DFT results

Calculations on Ti2Rh2ZnCu (C2/m) with DFT-PBEsol yield an atomic volume of 14.3 Å3/atom.
Calculations on Pb2ScBiO6 (R-3) with SevenNet-l3i5+D3(BJ) (machine-learned potential) yield an atomic volume of 14.3 Å3/atom.
Calculations on Fe$_{3}$MnNi$_{3}$Pt (Cm, monoclinic) with DFT (r2SCAN) (remark: not the ground state; doubtful) yield an atomic volume of 12.3 Å3/atom.
Calculations on Mo$_{3}$Ta$_{8}$V (I4mm, tetragonal) with DFT-PBEsol yield an atomic volume of 16.6 Å3/atom.
With DFT (r2SCAN), we obtain for Zr12Al5InN6 (P-62m) an atomic volume of 16.6 Å3/atom.
With DFT (r2SCAN), we obtain for BaCuScTe$_{3}$ (Cmcm, orthorhombic) an atomic volume of 29.6 Å3/atom.
With DFT-PBEsol, we obtain for Zr2PdAl (P4/mmm) an atomic volume of 18.1 Å3/atom.
Calculations on Ga2S3 (Cmc21) with HSE06+D3 yield an atomic volume of 20.2 Å3/atom. In experiments on Ga2S3 (Cc), the volume is 21.34 Å³/atom (294 K, diffraction).
Calculations on Bi$_{2}$HgSn$_{2}$ (P4/mbm, tetragonal) with DFT-PBEsol yield an atomic volume of 29.2 Å3/atom.
Calculations on AuPdSb$_{2}$ (P$\bar{3}$m1, trigonal) with DFT (r2SCAN) yield an atomic volume of 22.2 Å3/atom.
Calculations on Pt2TeSCl4 (P1) with SCAN+rVV10 yield an atomic volume of 23.5 Å3/atom.
Calculations on L12 Fe$_{3}$Pd (Pm$\bar{3}$m, cubic) with EAM (force field) yield an atomic volume of 12.7 Å3/atom. As measured, it has a volume of 13.91 Å³/atom (diffraction).
Calculations on AlGa$_{2}$P$_{3}$ (F222, orthorhombic) with SevenNet-0 (machine-learned potential) yield an atomic volume of 16.5 Å3/atom.
With DFT (r2SCAN), we obtain for LaPt$_{8}$Sc$_{4}$Y$_{3}$ (I4/mmm, tetragonal) an atomic volume of 19.8 Å3/atom.
With DFT (r2SCAN), we obtain for AlTa$_{3}$ (Cmcm, orthorhombic) an atomic volume of 17.3 Å3/atom.
With hybrid DFT (HSE06), we obtain for Pt2AlIn2 (Cm) an atomic volume of 18.9 Å3/atom.
Calculations on BiF$_{3}$ (Cmcm, orthorhombic) with DFT-PBEsol yield an atomic volume of 13.5 Å3/atom. When BiF3 (Fm-3m) is measured, the volume is 12.09 Å³/atom (295 K, diffraction).
With hybrid DFT (HSE06), we obtain for Ge$_{3}$Ni$_{2}$Ta (P4/mmm, tetragonal) an atomic volume of 13.9 Å3/atom.
Calculations on O$_{6}$PbRa$_{2}$Te (Fm$\bar{3}$m, cubic) with DFT-PBEsol yield an atomic volume of 16.5 Å3/atom.
Calculations on alpha-PbO2-type GeO2 (Pbcn) with DFT (r2SCAN) yield an atomic volume of 9.2 Å3/atom. As measured, GeO2 (P42/mnm) has a volume of 9.21 Å³/atom (diffraction).
Calculations on ordered GaSe$_{0.5}$S$_{0.5}$ (Pmn2$_{1}$, orthorhombic) with rVV10 yield an atomic volume of 24.1 Å3/atom.
With hybrid DFT (HSE06), we obtain for chalcopyrite BeCN$_{2}$ an atomic volume of 6.0 Å3/atom.
Calculations on Ge$_{8}$Mo$_{3}$Ti (Pm, monoclinic) with PET-OMAD-S (machine-learned potential) yield an atomic volume of 15.6 Å3/atom.
With EAM (force field), we obtain for CoPtZr$_{4}$ (I422, tetragonal) an atomic volume of 19.6 Å3/atom.